{"formula": "MgTi4InN2", "sg": "P-6m2", "case": "O on the N site (O_{N}), 1 in 8", "xc": "HSE06 hybrid DFT", "DOS near EF (about ±0.4 eV) [states/eV per atom]": 0.400}
{"formula": "YGeS", "sg": "I4/mmm", "xc": "r2SCAN meta-GGA", "DOS near EF (about ±0.4 eV) [states/eV per atom]": 0.336}
{"formula": "HfTiCu", "case": "(110)-oriented film, about 11 Å thick, with Au for the outermost Cu", "xc": "PBEsol+DMFT", "maximum dynamically screened moment of a d shell in the paramagnetic state [μB]": 0.552, "instantaneous d-shell moment (maximum over sites) [μB]": 1.745, "effective mass enhancement": 1.190}
{"formula": "ordered Sr0.5Ca0.5Si0.75Ge0.25N", "sg": "Pm", "xc": "HSEsol", "calculated band gap Eg [eV]": 0.0}
{"formula": "MoRh3Zn2(110) surface", "sg": "P4/mmm", "case": "6.0 Å film", "xc": "DFT (PBEsol)", "surface energy γ [J/m^2]": 2.4}
{"formula": "NbMo2Se4Te2", "case": "Cr substituting for Mo (next to 6 Se) in a sheet, 1 in 6", "xc": "HSE06 hybrid DFT", "remark": "doubtful: it includes the strain energy of another functional's geometry", "substitution energy E_sub [eV]": 1.8}
{"formula": "Ag2Zn7", "sg": "P-31m", "case": "neutral Ag vacancy (V_{Ag}), 27-atom cell", "xc": "DFT (PBEsol)", "DOS near EF (about ±0.4 eV) [states/eV per atom]": 0.311}
{"formula": "YTaN2(010) surface", "sg": "Pnma", "case": "4.8 Å film", "xc": "DFT (PBEsol)", "DOS near EF (about ±0.2 eV) [states/eV per atom]": 0.631}
{"formula": "ordered CsCaAs0.25P0.25Sb0.5", "sg": "I4mm", "xc": "HSE06 hybrid DFT", "energy of mixing ΔE_mix (reference states: Cs2Ca2AsSb and Cs2Ca2PSb, both in space group P4mm) [meV/atom]": -0.252}
{"formula": "Y2Pt4NiGa3", "sg": "C222", "case": "Cd substituting for Ga (8-fold site), 1 in 9", "xc": "DFT (PBEsol)", "substitution energy E_sub [eV]": 0.9}
{"formula": "Mg3Y3Pt2Al", "sg": "P31m", "case": "Hf on the Y site (Hf_{Y}), 1 in 9", "xc": "DFT (PBEsol)", "DOS near EF (about ±0.4 eV) [states/eV per atom]": 0.659}
{"formula": "Sr3PtSn3", "sg": "P-1", "xc": "optB88-vdW", "DOS near EF (about ±0.4 eV) [states/eV per atom]": 0.452}
{"formula": "Ga3Al3PAs5", "sg": "P1", "case": "neutral Al vacancy (V_{Al}) (site 1 of 3), 24-atom cell", "xc": "r2SCAN meta-GGA", "mean outward NN displacement Δr around the defect [Å]": -0.021, "maximum host-atom displacement [Å]": 0.129}
{"formula": "ordered In0.25Al0.75As0.25Sb0.75", "sg": "P1", "case": "S on the As site (S_{As}), 1 in 4", "xc": "revTPSS", "remark": "doubtful: it includes the strain energy of another functional's geometry", "substitution energy E_sub [eV]": 0.3}
{"formula": "MgScAu2", "sg": "P63/mmc", "xc": "PET-OMAD-S (machine-learned potential)", "Hill-averaged shear modulus GH [GPa]": 39.29, "Young's modulus (Voigt–Reuss–Hill average) [GPa]": 104.8, "C11 [GPa]": 159.8, "C12 [GPa]": 74.54, "C13 [GPa]": 68.72, "C33 [GPa]": 204.3}
{"formula": "pyrite-type PtP2", "xc": "r2SCAN meta-GGA", "calculated largest energy gap near the Fermi level [eV]": 1.318, "calculated energy gap between occupied and unoccupied states [eV]": 1.318}
{"formula": "RuCo2Cu4Au2", "sg": "Immm", "xc": "DFT (PBEsol)", "average volume per atom [Å³/atom]": 13}
{"formula": "ordered Sr0.5Ca0.5Bi3", "sg": "P4/mmm", "case": "Y on the Sr site (Y_{Sr}), 1 in 4", "xc": "PET-OMAD-S (machine-learned potential)", "substitution energy E_sub [eV]": 0.2}
{"formula": "LaPtGe2(001) surface", "sg": "Cmcm", "case": "8.8 Å film", "xc": "DFT (PBEsol)", "DOS near EF (about ±0.2 eV) [states/eV per atom]": 0.507}
{"formula": "GeS2", "sg": "I-42d", "case": "C substituting for Ge, 1 in 10", "xc": "SOGGA", "remark": "doubtful: it includes the strain energy of another functional's geometry", "substitution energy E_sub [eV]": 2.7}
{"formula": "FeRh2S4", "sg": "I41/amd", "case": "neutral C in an interstitial position (C_{i}), 28-atom cell", "xc": "HSE06 hybrid DFT", "DOS near EF (about ±0.4 eV) [states/eV per atom]": 0.369}
{"formula": "Mg2Rh3Ge2", "sg": "R-3m", "xc": "r2SCAN meta-GGA", "DOS near EF (about ±0.4 eV) [states/eV per atom]": 0.391}
{"formula": "SnSSe", "sg": "C2/m", "case": "sheet, 1 layer", "xc": "r2SCAN+D3(BJ)-ATM", "hole eff. mass (directional harmonic avg.) [mₑ]": 0.414}
{"formula": "HfZrAsP", "sg": "P-6m2", "case": "(11-20) surface, 7.4 Å film", "xc": "DFT (PBEsol)", "work function Φ [eV]": 4.0}
{"formula": "CeGa2", "sg": "P6/mmm", "xc": "BLYP+SOC", "magnetic moment per atom [μ_B/atom]": 0.2, "experiment": "saturation moment per atom = 0.4667 μB"}
{"formula": "In4NP2As", "sg": "Pmm2", "case": "Te substituting for P, 1 in 8", "xc": "r2SCAN meta-GGA", "DOS near EF (about ±0.4 eV) [states/eV per atom]": 0.102}
{"formula": "PdZrF6", "sg": "R-3", "xc": "PBEsol+DMFT", "maximum dynamically screened moment of a d shell in the paramagnetic state [μB]": 1.850, "instantaneous d-shell moment (maximum over sites) [μB]": 1.889}
{"formula": "V2Sn(101) surface", "sg": "I4/mmm", "case": "6.1 Å film", "xc": "HSE12", "work function Φ [eV]": 3.5}
{"formula": "LiSrP", "sg": "P63/mmc", "case": "(11-20) surface, 10.9 Å film", "xc": "AM05", "E_vac − E_CBM [eV]": 2.0}
{"formula": "YGa4Al", "sg": "Pmma", "case": "neutral Al interstitial, 48-atom cell, from the pure elements", "xc": "PET-OMAD-S (machine-learned potential)", "formation enthalpy [eV]": -0.2}
{"formula": "ordered Mg0.2Cd0.2Zn0.6Te", "sg": "Cm", "xc": "HSE06 hybrid DFT", "closest atom–atom distance [Å]": 2.661}
{"formula": "AlB5N6", "sg": "C2", "case": "Ga substituting for B (site 2 of 3), 1 in 20", "xc": "HSE06 hybrid DFT", "remark": "doubtful: the cell isn't fully relaxed", "calculated largest energy gap near the Fermi level [eV]": 4.807, "calculated energy gap between occupied and unoccupied states [eV]": 4.807}